First-principles data

formula & space group & case & method & remark & result & lab value \\
\hline
oxygen & Aea2 & - & r2SCAN+D4 & - & volume 14.8 Å³ per atom & - \\
CsNa2TaSe4 & I-42m & - & r2SCAN+rVV10 & - & volume 32.4 Å³ per atom & - \\
C15 LaOs2 & Fd-3m & (110) surface & r2SCAN & - & surface energy 1.58 J/m² & - \\
Cu$_2$CdSe$_6$ & Pnnm & - & r2SCAN & - & volume 21.5 Å³ per atom & - \\
CaOs$_2$O$_6$ & P$\bar{3}$1m & - & r2SCAN & - & density 7.40 g/cm³; energy above competing phases -19 meV/atom; cohesive energy 5.59 eV/atom & - \\
Ba$_8$CuS & P$\bar{3}$m1 & - & r2SCAN & - & formation energy -0.46 eV per atom & - \\
NaMn$_2$CuP$_2$ & P4/nmm & - & r2SCAN & - & largest atomic moment 3.70 μB; magnetisation 0.00 T; lead of parallel spins over the best other order -462 meV per magnetic atom & - \\
Ba2CaOsO6 & Fm-3m & - & r2SCAN & - & energy to give off O2 5.24 eV per molecule; mass that the first step gives off as O2 8.0 % & - \\
MnGeF$_6$ & Fm$\bar{3}$m & - & r2SCAN+U+rVV10 & - & largest atomic moment 4.26 μB; magnetisation 0.00 T; lead of parallel spins over the best other order -6 meV per magnetic atom & - \\
NaV4O5 & Cm & - & r2SCAN+U & the magnetic order is undecided & largest atomic moment 2.19 μB; magnetisation 0.02 T; size of the spin polarisation at Fermi level 15 %; lead of parallel spins over the best other order -189 meV per magnetic atom & - \\
Li$_5$SbO$_4$ & P2$_1$/m & - & a learned potential, on a structure that the potential relaxed and DFT didn't & - & volume by a learned potential, on a structure that it relaxed and DFT didn't 11.92 Å³ per atom; formation energy by a learned potential, on a structure that it relaxed and DFT didn't -1.955 eV per atom; energy above rivals by a learned potential, on a structure that it relaxed and DFT didn't 85 meV per atom & - \\
Ir$_2$CdB$_2$ & Fddd & - & PBE & - & volume 14.2 Å³ per atom & - \\
zinc carbodiimide & R$\bar{3}$m & - & r2SCAN & - & bulk modulus 124 GPa & - \\
C6H12PON3 & R3m & - & r2SCAN+D4 & - & density 1.60 g/cm³; energy above competing phases 229 meV/atom & - \\
defect chalcopyrite CdAl2Te4 & I-4 & - & HSE06 & - & volume 33.0 Å³ per atom & - \\
MnFeO$_2$ & Pnma & - & r2SCAN+U & - & largest atomic moment 4.08 μB; magnetisation 0.00 T; lead of parallel spins over the best other order -71 meV per magnetic atom & - \\
BaS·6H$_2$O & Pmm2 & - & r2SCAN+rVV10 & - & density 2.66 g/cm³; energy above competing phases 36 meV/atom; cohesive energy 3.70 eV/atom & - \\
RbBa2I5 & Cmcm & - & PBE & - & theoretical band gap 3.99 eV & - \\
Li2Cl3 & C2/m & - & r2SCAN & - & density 2.09 g/cm³; energy above competing phases 20 meV/atom; cohesive energy 3.07 eV/atom & - \\
Tl4SnTe3 & I4/mcm & - & r2SCAN & - & theoretical band gap 0.29 eV & - \\
potassium tetrafluoromanganate(III) & C2/c & - & r2SCAN & - & formation energy -2.99 eV per atom & - \\
Li$_2$TaSbO$_6$ & R3 & - & DD-r2SCANH with spin-orbit coupling & - & excess of the least direct gap over the band gap by DD-r2SCANH 0.41 eV & - \\
CsAuSn$_2$Sb & I4mm & - & r2SCAN & - & magnetic moment 0.00 μB per atom & - \\
Cs$_2$CdSn & Cmcm & - & mBJ & - & theoretical excess of the least direct gap over the band gap in mBJ 0.00 eV & - \\
Rb$_2$CoPdF$_6$ & C2/m & - & r2SCAN+U & - & magnetic moment 0.20 μB per atom & - \\
CaCoSi2O6 & C2/c & - & PBE & - & volume 11.4 Å³ per atom & volume 11.09 Å³/atom (diffraction) \\
NbReOs$_2$ & Cmcm & - & r2SCAN & - & density 18.08 g/cm³; energy above competing phases 172 meV/atom; cohesive energy 7.58 eV/atom; states at Fermi level 1.03 per eV per atom & - \\
KTaF6 & Fm-3m & - & PBE0 & - & volume 24.0 Å³ per atom & - \\
Li$_2$V$_5$O$_{13}$ & P1 & - & r2SCAN+U & the magnetic order is undecided & magnetic moment 0.05 μB per atom & - \\
Pt$_2$SeS & P$\bar{4}$m2 & - & r2SCAN & - & volume 20.1 Å³ per atom & - \\
LaRhSi & P213 & - & PBE & - & density 6.81 g/cm³; energy above competing phases -10 meV/atom; cohesive energy 5.80 eV/atom; states at Fermi level 0.34 per eV per atom & - \\
Ra$_3$Ba$_2$Zr$_3$O$_{11}$ & P4/mmm & - & PBEsol & - & theoretical least direct gap 3.12 eV & - \\